Computed values

- Sn3PtS5Te3 in Cm, neutral S vacancy (site 5 of 5), 24-atom cell: r2SCAN+D3(BJ) density of states within about 0.4 eV of the Fermi level 0.213 states/eV per atom
- cubic Cu2O (dicopper oxide) in Pn-3m, cubic, point defect Sn_Cu, 1 in 16: vdW-DF-cx calculated widest gap near the Fermi level 0.518 eV, calculated gap between filled and empty levels 0.000 eV; vs measured: undoped Cu2O (cuprite, Pn-3m): band gap = 2.17 eV
- tetragonal V5Al3(100) surface in I-4m2, tetragonal, 3.7 Å film: r2SCAN meta-GGA mean distance to the nearest neighbour 2.493 Å, distance between the film's outermost nuclei 2.679 Å, shortest distance between two atoms 2.346 Å
- Zr3Nb2CN4 in Cm, W substituting for Nb (next to 3 C and 3 N), 1 in 6: r2SCAN meta-GGA lattice constant a 5.545 Å, lattice constant b 3.200 Å, lattice constant c 13.21 Å, mean distance from the doped site to its 6 nearest neighbours 2.222 Å, change in volume per atom -0.383 %
- Zr2N in I41/amd: HSE06 hybrid DFT density of states within about 0.2 eV of the Fermi level 0.316 states/eV per atom
- cubic Mn2VSi in F-43m, cubic: DFT (PBEsol) (remark: doubtful) density of states within about 0.4 eV of the Fermi level 1.346 states/eV per atom, spin polarisation near the Fermi level 30.17 %, largest spin moment on one atom 1.619 μB, energy of mixing from Mn3Si and V3Si in the Fm-3m structure 87.74 meV/atom
- tetragonal Zr2Rh2Ag in P4/mbm, tetragonal: r2SCAN+SOC density of states within about 0.4 eV of the Fermi level 0.639 states/eV per atom
- HfRhPdSn in F-43m, (110) surface, 9.2 Å film: HSE03 density of states within about 0.2 eV of the Fermi level 0.520 states/eV per atom
- monoclinic Zr6C5 in C2/m, monoclinic: r2SCAN meta-GGA energy of formation -1.03 eV/atom
- rhombohedral Pt2S3 (platinum sesquisulfide) in R-3m, rhombohedral, point defect Vac_Pt⁰ (3-fold site), 40-atom cell, Pt-rich: HSE06 hybrid DFT (remark: doubtful: it includes the strain energy of another functional's geometry) defect formation energy 2.63 eV
- orthorhombic SrCaHgAs2 in Cmc21, orthorhombic: r2SCAN meta-GGA hole mass (harmonic mean over directions) 0.172 m_e
- tetragonal TiTa2Mo3 in P4/mmm, tetragonal, point defect Vac_Ta⁰, 24-atom cell: mBEEF density of states within about 0.4 eV of the Fermi level 1.116 states/eV per atom